Computed values

formula; space group; system; method; remark; result; observed
Pb4SnSe5; I4/mmm, #139; -; DFT-LDA; -; "lattice constant a 4.245 Å; lattice constant c 30.03 Å; density 8.236 g/cm³; mean distance to the nearest neighbour 2.983 Å; shortest distance between two atoms 2.942 Å"; -
In4PAs3; Amm2; -; DFT-LDA; -; formation energy -0.21 eV/atom; -
iridium(III) bromide (IrBr3); C2/m, #12; sheet, 1 ML; r2SCAN+D3(BJ); -; "mean distance to the nearest neighbour 2.494 Å; height between the outermost atoms 2.791 Å; lattice constant a 6.363 Å"; -
BaZrAg2Sb4; P4mm; Sc substituting for Zr, 1 in 4; DFT (PBEsol); doubtful: it includes the strain energy of another functional's geometry; substitution energy -0.41 eV; -
AgInS2; Pna21; (010) surface, 8.2 Å film; PW91; doubtful: it includes the strain energy of another functional's geometry; surface energy 0.32 J/m2; -
potassium sulfide (K2S); Fm-3m, #225; neutral interstitial K (K_{i}), 24 atoms per supercell; DFT (PBEsol); doubtful; "net spin moment of the cell 0.097 μB; largest spin moment on one atom 0.002 μB"; -
CaMn2PAs; P3m1; (11-20) surface, 7.5 Å film; MACE-MPA-0 (machine-learned potential); -; surface energy 1.00 J/m2; -
Al4GeO8; C2/m, #12; -; MACE-MPA-0+D3(BJ) (machine-learned potential); -; "shear modulus (Hill average) 96.80 GPa; Young's modulus (Hill average) 244.5 GPa; Poisson's ratio (Hill average) 0.263; longitudinal speed of sound in a polycrystal 8.746 km/s; transverse speed of sound in a polycrystal 4.960 km/s; elastic Debye temperature 761.7 K"; -
4H-Ge; P63/mmc; (0001) surface, 13.1 Å film, hydrogen-capped; DFT (PBEsol); -; calculated smallest direct gap 0.206 eV; -
LaPd2Ge2; I4/mmm; -; WC; -; calculated band gap 0.00 eV; band gap 0 eV (a metal, no gap)
TiNbRu4Al2; R-3m; -; DFT (PBEsol); -; "lattice constant a 4.298 Å; lattice constant c 21.04 Å"; -
indium (In); -; (001) film, thickness t ≈ 12 Å; DFT (PBEsol); -; work function 3.97 eV; -